SrAl2B2Se7 (space group R32); DFT-r2SCAN; density: 3.166 g/cm³; mean distance to the nearest neighbour: 2.124 Å; lattice constant a: 6.338 Å; lattice constant c: 32.38 Å; mean distance from the Se site to its first shell of neighbours: 2.026 Å
Ga2Bi2Te3 (space group R-3m); PBE+D3(BJ); density: 7.958 g/cm³; mean distance to the nearest neighbour: 2.907 Å; lattice constant a: 4.129 Å; lattice constant c: 39.86 Å; mean distance from the Ga site to its 6 nearest neighbours: 2.881 Å
SnO, ultrathin sheet, uniaxially strained in-plane by +4%, normal to a shortest lattice vector, remaining dimensions unchanged; HSE06@PBE; theoretical smallest direct gap: 3.551 eV
MnTe (space group Fm-3m, No. 225), spin polarization neglected; DFT-PBEsol; volume: 17.7 Å³ per atom; vs observed: MnTe (P63/mmc): volume 24.89 Å³/atom (diffraction)
FeCo (space group P-6m2, No. 187), constrained to the FePd lattice; DFT-PBE; theoretical band gap: 0.00 eV; vs observed: unstrained FeCo (phase not stated): band gap 0 eV (metallic, no gap)
Zr2Nb3C2N3 (space group R3m, No. 160), +2% equibiaxial strain in (11-20); DFT-PBEsol; volume: 11.6 Å³ per atom
Li2TaNbO6 (space group R-3, No. 148); HSE06@PBE; theoretical band gap: 4.92 eV
ordered Sn0.375Ge0.625 (space group P-43m, No. 215); DFT-PBE; formation energy: 0.04 eV per atom
Mg3AsH3 (space group Pm-3m); DFT-PBEsol; theoretical band gap: 1.86 eV
ZnPbS2 (space group Pmmn); PET-MAD-S 1.6 (machine-learned potential); lowest optical phonon at the zone centre (negative if imaginary): -153.2 cm⁻¹
VAl3O6 (space group R3); PET-OMat-S+D3(BJ) (machine-learned potential); volume: 9.1 Å³ per atom
ordered Sc0.5In0.5N (space group R-3m, No. 166), -2.4% equibiaxial strain in (0001), other strain components zero; DFT-PBEsol; static dielectric constant: 34.2
ordered GeSe0.5Te0.5 (space group Pmn2_1, No. 31), applied [001]–[010] shear of +2.25%; rev-vdW-DF2 (remark: doubtful: the gap is so narrow that the bands may be inverted); electron effective mass: 0.29 electron masses
rock-salt HfC, uniaxial [001] strain of +2%, laterally clamped; PET-MAD-S 1.6 (machine-learned potential); energy relative to the unstrained cell: 7.234 meV/atom; uniaxial stress, positive in tension: 8.903 GPa
Ag2Sc2TeSe3 (space group Fmm2, No. 42), constrained to the Ag2In2TeSe3 lattice; DFT-r2SCAN; elastic Debye temperature: 145.2 K
YCoGa5 (space group P4/mmm, No. 123), +4.5% equibiaxial strain in (001), other strain components zero; DFT-PBE; mean distance to the nearest neighbour: 2.703 Å; shortest distance from Co to its first shell of neighbours: 2.556 Å; longest distance from Co to its first shell of neighbours: 2.556 Å
PdPtNi2Si4 (space group Pm, No. 6), +1.5% strain applied along the [010] axis; DFT-r2SCAN; longest distance from Si to its first shell of neighbours: 2.726 Å; mean transverse strain: -0.579 %
AuCuSn2 (space group P-3m1, No. 164); DFT-PBEsol; volume: 20.4 Å³ per atom
Sn3Ge5S4Se4, sheet, +1% biaxial strain in its plane; DFT (LDA) (remark: doubtful); electron affinity: 4.15 eV
Mn4Pd2AlBi (space group Cm, No. 8); DFT-PBE (remark: not the ground state); density of states within about 0.2 eV of the Fermi level: 0.858 states/eV per atom; spin polarisation near the Fermi level: -45.39 %; largest spin moment on one atom: 3.447 μB
Sc2AlN3 (space group Imm2, No. 44); LAK; hole mass (harmonic mean over directions): 2.093 m_e
Hf2Zr2Ti3N7 (space group R3m, No. 160), +1.5% equibiaxial strain in (0001), other strain components zero; DFT (LDA); theoretical band gap: 0.00 eV
PbSi3C3Sn (space group Pmm2); DFT-PBE; density of states within about 0.2 eV of the Fermi level: 0.164 states/eV per atom
HfSiO4 (space group F-43m, No. 216); DFT-PBE; formation energy: -2.97 eV per atom; vs observed: HfSiO4 (hafnon (zircon structure), I41/amd): formation enthalpy -2050.6 kJ/mol (298 K, drop solution calorimetry)